With PBEsol, we obtain for tetragonal NiCs2O2(110) surface (I4/mmm, #139) (thickness t = 12.3 Å) an E_vac − E_VBM of 3.63 eV.
Calculations on trigonal CdZn2Mg3O6(10-10) surface (P31m, #157) (thickness t = 10.0 Å) with PBEsol yield an E_vac − E_VBM of 5.94 eV.
Calculations on orthorhombic NiCoFe2B2(110) surface (Fmm2, #42) (thickness t = 7.0 Å) with LDA (remark: doubtful) yield a density of states N(E) averaged over approximately EF ± 0.2 eV of 1.010 states/eV per atom and a largest atomic spin magnetic moment of 2.471 μB.
Calculations on orthorhombic Ti3CN2(001) surface (Immm, #71) (thickness t = 18.0 Å) with PBE (remark: doubtful: it includes the strain energy of another functional's geometry) yield a surface formation energy of 2.55 J m-2.
As measured, BaCO3 (Pnma) has a volume of 15.23 Å³/atom (diffraction). With PET-OMat-S+D3(BJ) (machine-learned potential), we obtain for orthorhombic barium carbonate (Pnma, #62) a mean atomic volume of 15.6 A^3/atom.
With LDA, we obtain for neutral H(i) in hexagonal MoTaSe4 (P-6m2, #187) (cell size N_atoms = 24) a density of states N(E) averaged over approximately EF ± 0.4 eV of 0.271 states/eV per atom.
Calculations on a neutral Te vacancy (site 1 of 2) in Cd6S3SeTe2 (P3m1) (36-atom cell, from the pure elements) with LDA (remark: doubtful) yield a ΔEf of 1.80 eV.
Calculations on a nanosheet of bismuth sulfide with LDA yield an E_vac − E_VBM of 6.03 eV.